Computed values

Task: estimate the DFT (r2SCAN) result for MgLiKTe2 (Cm, monoclinic).
Answer: lattice constant a 8.082 Å, lattice constant b 4.669 Å, lattice constant c 8.367 Å, density 3.424 g/cm³, mean distance to the nearest neighbour 2.918 Å and mean distance from Mg to its 4 nearest neighbours 2.835 Å

Task: estimate the DFT (r2SCAN) result for Si5C2Ge3 (R3m, rhombohedral) (6 GPa).
Answer: density of states within about 0.2 eV of the Fermi level 0.124 states/eV per atom

Q: What does DFT (LDA) give for Be4CsAs3 (P4/mmm, tetragonal) (remark: doubtful: it includes the strain energy of another functional's geometry)?
A: The energy of formation is -0.27 eV per atom.

Task: estimate the DFT (r2SCAN) result for CoGe2 (cobalt digermanide) (Cmce, orthorhombic) ((001) biaxial strain, ε = -1.5%) (remark: without LO-TO splitting).
Answer: top optical phonon 308 cm⁻¹

Q: What does PET-OMAD-S (machine-learned potential) give for MgBa3C4N8 (R-3m, rhombohedral)?
A: The energy of formation is -0.73 eV per atom.

Q: What does DD-r2SCANH give for PdO2 (palladium dioxide) (P-3m1, trigonal)?
A: The calculated smallest direct gap is 2.372 eV.

Measurements on Sr2TiO4 (I4/mmm) find a thermal conductivity of 2.9 W/(m K) (film, 200 nm, along c, 295 K, time-domain thermoreflectance).
Task: estimate the DFT (r2SCAN) result for Ruddlesden-Popper Sr2TiO4 (I4/mmm) (+0.75% shear strain between [001] and [110]).
Answer: lowest optical phonon at the zone centre (negative if imaginary) 118.2 cm⁻¹, mean lattice thermal conductivity at 300 K 6.434 W/(m K), lattice thermal conductivity across the c axis at 300 K 6.946 W/(m K), lattice thermal conductivity along the c axis at 300 K 5.410 W/(m K) and mean lattice thermal conductivity at 300 K with a single isotope of each element 6.460 W/(m K)

Q: What does N12 give for IrCaLiH6 (F-43m, cubic)?
A: The mean electron mass is 0.51 electron masses.

Task: estimate the DFT (r2SCAN) result for AlGa4As5 (I-4, tetragonal).
Answer: volume 22.8 Å³ per atom

Task: estimate the PET-OMAD-S (machine-learned potential) result for Cu3Sc3SiSe8 (P-4) (-3.6% biaxial strain in the (001) plane, other dimensions held).
Answer: energy relative to the unstrained cell 21.37 meV/atom and mean in-plane stress, positive in tension -4.269 GPa

Q: What does hybrid DFT (HSE06) give for TaNi2B4 (Immm) (remark: without LO-TO splitting)?
A: The top optical phonon is 865 cm⁻¹.

Q: What does DFT (r2SCAN) give for La3LuO6 (P3m1) (+3.6% uniaxial strain along [0001])?
A: The static permittivity is 26.0.

Task: estimate the DFT (LDA) result for Al2CO (aluminum monoxycarbide) (P-4m2, tetragonal) ((001) biaxial strain, ε = -2%).
Answer: energy relative to the unstrained cell 6.536 meV/atom and mean in-plane stress, positive in tension -4.740 GPa

Q: What does DFT (r2SCAN) give for Rh3Ta (P6_3/mmc, hexagonal)?
A: The lowest optical phonon at the zone centre (negative if imaginary) is 103.0 cm⁻¹.

Q: What does DFT (r2SCAN) give for AgMgCa (I4mm, tetragonal)?
A: The volume is 24.4 Å³ per atom.

Task: estimate the r2SCAN+rVV10 result for Al4ZnCdO8 (R3m, rhombohedral).
Answer: energy of formation -2.73 eV per atom

Task: estimate the HSE03 result for MgAgGaTe3 (Cm).
Answer: mean electron mass 0.13 electron masses

Task: estimate the MACE-MPA-0 (machine-learned potential) result for SiGe9 (Cm, monoclinic).
Answer: energy of formation 0.00 eV per atom

Task: estimate the DFT (PBEsol) result for Be4Li2NaKSb3P (Cm, monoclinic).
Answer: hole mass (harmonic mean over directions) 0.291 m_e, shear modulus (Hill average) 23.25 GPa, Young's modulus (Hill average) 57.36 GPa, highest zone-centre vibration of the computed cell 556.1 cm⁻¹, Poisson's ratio (Hill average) 0.234 and longitudinal speed of sound in a polycrystal 4.274 km/s

Task: estimate the r2SCAN+D3(BJ) result for Hf2SSe3 (C2/m).
Answer: lowest optical phonon at the zone centre (negative if imaginary) 41.75 cm⁻¹

Q: What does DFT (PBEsol) give for CuPt3 (I4/mmm, tetragonal)?
A: The resistivity at 300 K is 20.5 μΩ cm.

Experimentally, Ba3MgTa2O9 (P-3m1) has a volume of 13.65 Å³/atom (diffraction).
Task: estimate the DFT (r2SCAN) result for Ba3MgTa2O9 (barium magnesium tantalate) (P-3m1, trigonal).
Answer: volume 13.7 Å³ per atom

Q: What does hybrid DFT (HSE06) give for RuNb2TiN2 (Imm2, orthorhombic)?
A: The density of states within about 0.2 eV of the Fermi level is 0.338 states/eV per atom.

Q: What does DFT (PBEsol) give for InLa3S6 (R3, rhombohedral)?
A: The static permittivity is 18.9.